Simulation summary

Nb<sub>5</sub>S<sub>8</sub> (space group P6<sub>3</sub>/mmc) by r²SCAN -> cell volume per atom 18.8 Å^3/atom
TaS2 (space group P-6m2) by rev-vdW-DF2 -> cell volume per atom 19.2 Å^3/atom; vs experiment: TaS2 (Fmm2): volume 35.06 Å³/atom (diffraction)